{"compound": "D022 niobium trialuminide", "system": "(001)-plane biaxial strain: +0.75%", "method": "GGA-PBEsol", "remark": "without LO-TO splitting", "highest optical phonon frequency at Γ [cm-1]": 349}
{"compound": "PtAgCuAl", "space_group": "Pmmm", "method": "SevenNet-l3i5 (machine-learned potential)", "GH [GPa]": 39.99, "modulus of elasticity (Hill average) [GPa]": 110.4, "ν_VRH": 0.380, "longitudinal acoustic velocity (polycrystalline average) [km s⁻¹]": 4.319, "speed of sound (shear waves, polycrystal) [km s⁻¹]": 1.901, "Debye temperature from elastic wave velocities [K]": 260.5}
{"compound": "WC-type niobium nitride", "method": "GGA-PBE", "volume per atom [Å3/atom]": 11, "measured": "volume = 10.44 Å³/atom (diffraction)"}
{"compound": "CsRb₂V₃O₆", "space_group": "P1", "method": "PBE+U", "heat of formation [eV atom⁻¹]": -2.1}
{"compound": "Nb₄AsP₃", "space_group": "C2", "method": "GGA-PBE", "remark": "doubtful: it includes the strain energy of another functional's geometry", "heat of formation [eV atom⁻¹]": -0.9}
{"compound": "SnGe₂SiO₈", "space_group": "Cmmm", "method": "MACE-MPA-0+D3(BJ) (machine-learned potential)", "GH [GPa]": 133.5, "modulus of elasticity (Hill average) [GPa]": 334.5, "ν_VRH": 0.253, "longitudinal acoustic velocity (polycrystalline average) [km s⁻¹]": 8.238, "speed of sound (shear waves, polycrystal) [km s⁻¹]": 4.739, "Debye temperature from elastic wave velocities [K]": 732.7}
{"compound": "Bi3Sb", "space_group": "R3m", "system": "+0.5% biaxial strain in the (0001) plane", "method": "PET-OMAD-S (machine-learned potential)", "volume per atom [Å3/atom]": 33}
{"compound": "Hf2TiN3", "space_group": "Immm", "system": "+1.5% biaxial strain in the (010) plane", "method": "GGA-PBEsol", "DOS within ~0.2 eV of EF [states/eV per atom]": 0.376, "total energy per atom referenced to zero strain [meV per atom]": 8.975, "mean in-plane normal stress in the tension-positive convention [GPa]": 8.836}
{"compound": "NbWMo2S8", "space_group": "P-6m2", "system": "at 1 GPa", "method": "PBE+D3(BJ)", "volume per atom [Å3/atom]": 17}
{"compound": "Si2GeSn", "space_group": "P-4m2", "system": "-0.5% biaxial strain in the (110) plane", "method": "PET-MAD-S 1.6 (machine-learned potential)", "volume per atom [Å3/atom]": 24}
{"compound": "MnFe₂Ni₃", "space_group": "C2/m", "system": "(100)-plane biaxial strain: -1.5%", "method": "DFT-LDA", "magnetic moment [Bohr magnetons per atom]": 1.3}
{"compound": "FeRhNi₂", "space_group": "P3m1", "method": "r²SCAN", "DOS within ~0.2 eV of EF [states/eV per atom]": 1.068, "average Fermi velocity [10⁵ m/s]": 2.831, "spin polarization near the Fermi level [%]": -68.17, "maximum local spin moment [μ_B]": 3.008}
{"compound": "Ga2SeS", "space_group": "P-6m2", "system": "-1.6% uniaxial strain along [1-100]", "method": "PBE+D3(BJ)", "lattice parameter along the a axis [Å]": 3.655, "c [Å]": 15.70, "theoretical density [g cm⁻³]": 4.535, "mean distance to the closest neighbouring atom [Å]": 2.407, "shortest Se–X distance (X in the first shell) [Å]": 2.448, "distance from selenium to the furthest atom in its first coordination sphere [Å]": 2.456}
{"compound": "β-silicon nitride", "space_group": "P6₃/m", "system": "+1.6% (112̄0) biaxial strain, out-of-plane dimension fixed", "method": "HSE06@PBE", "theoretical direct band gap [eV]": 5.819, "measured": "unstrained Si3N4 (c (cubic), Fd-3m): band gap = 4.8 eV"}
{"compound": "Ca₂AsCl", "space_group": "P3m1", "method": "PBE+D3", "remark": "without LO-TO splitting", "highest optical phonon frequency at Γ [cm-1]": 254}
{"compound": "SnGeS4", "system": "sheet", "method": "revPBE", "CBM depth below vacuum [eV]": 5.4}
{"compound": "ScInN₂", "space_group": "Pmm2", "system": "(001)-plane biaxial strain: +1.5%", "method": "GGA-PBE", "theoretical direct band gap [eV]": 1.458}
{"compound": "Ta2TiSi6", "space_group": "C222", "system": "-3% uniaxial strain along [010]", "method": "MACE-MPA-0 (machine-learned potential)", "volume per atom [Å3/atom]": 14}
{"compound": "ZnGeTi2O6", "space_group": "R3", "system": "-3% biaxial strain in the (0001) plane", "method": "GGA-PBEsol", "electron effective mass [m₀]": 1.47}
{"compound": "Zn₂SSe", "space_group": "P3m1", "system": "-2.25% [0001] uniaxial strain, lateral dimensions fixed", "method": "GGA-PBEsol", "mean distance to the closest neighbouring atom [Å]": 2.332, "shortest Se–X distance (X in the first shell) [Å]": 2.396, "distance from selenium to the furthest atom in its first coordination sphere [Å]": 2.418}
{"compound": "FeRhPdAl", "space_group": "Pmmm", "method": "GGA-PBEsol", "remark": "not the ground state", "DOS within ~0.2 eV of EF [states/eV per atom]": 0.850, "average Fermi velocity [10⁵ m/s]": 2.878, "spin polarization near the Fermi level [%]": -58.04, "maximum local spin moment [μ_B]": 2.927}
{"compound": "wurtzite InAs", "space_group": "P63mc", "method": "GFN1-xTB (tight binding)", "bulk modulus [GPa]": 53, "measured": "InAs (F-43m): bulk modulus = 58 GPa (300 K)"}
{"compound": "LiAl₃", "space_group": "P6₃/mmc", "system": "lattice fixed to that of LiZn₃", "method": "revPBE", "remark": "doubtful", "DOS within ~0.2 eV of EF [states/eV per atom]": 0.337}
{"compound": "Rb₂InScSe₄", "space_group": "I4̄2m", "method": "PET-OMat-S (machine-learned potential)", "lowest zone-centre optic mode frequency (negative when imaginary) [cm-1]": 46.62}
{"compound": "GeBi₂S₂Te₂", "system": "2D slab", "method": "GGA-PBE", "remark": "doubtful", "VBM depth below vacuum [eV]": 5.6}
{"compound": "cesium cobalt trichloride", "space_group": "R3̄m", "method": "WC", "remark": "not the ground state", "maximum local spin moment [μ_B]": 2.419, "measured": "CsCoCl3 (P63/mmc): ordered moment = 3.11 μB (for Co, extrapolated to 0 K, by neutron diffraction, on a single crystal)"}
{"compound": "Cs2LiBiBr6", "space_group": "Fm-3m", "system": "+1% uniaxial strain along [111]", "method": "GGA-PBEsol", "remark": "doubtful", "electron effective mass [m₀]": 0.48}
{"compound": "Ba₂SrSi₆N₂O₁₂", "space_group": "P3", "method": "GGA-PBE", "electron effective mass [m₀]": 0.48}
{"compound": "Ge₅C₃", "space_group": "Amm2", "method": "HSE", "theoretical energy band gap [eV]": 0.0}
{"compound": "LuYNi₂In", "space_group": "Amm2", "method": "MACE-MPA-0 (machine-learned potential)", "volume per atom [Å3/atom]": 20}
{"compound": "ZrSnSe₂Te₂", "system": "2D slab, +1.5% in-plane biaxial strain", "method": "GGA-PBEsol", "DOS within ~0.2 eV of EF [states/eV per atom]": 0.277, "total energy per atom referenced to zero strain [meV per atom]": 3.869, "avg. in-plane σ2D (tension > 0) [N/m]": 0.938}
{"compound": "Tm3Fe2Ge3", "space_group": "Cmcm", "method": "GGA-PBE", "lattice parameter along the a axis [Å]": 4.148, "lattice constant b [Å]": 10.53, "c [Å]": 13.70}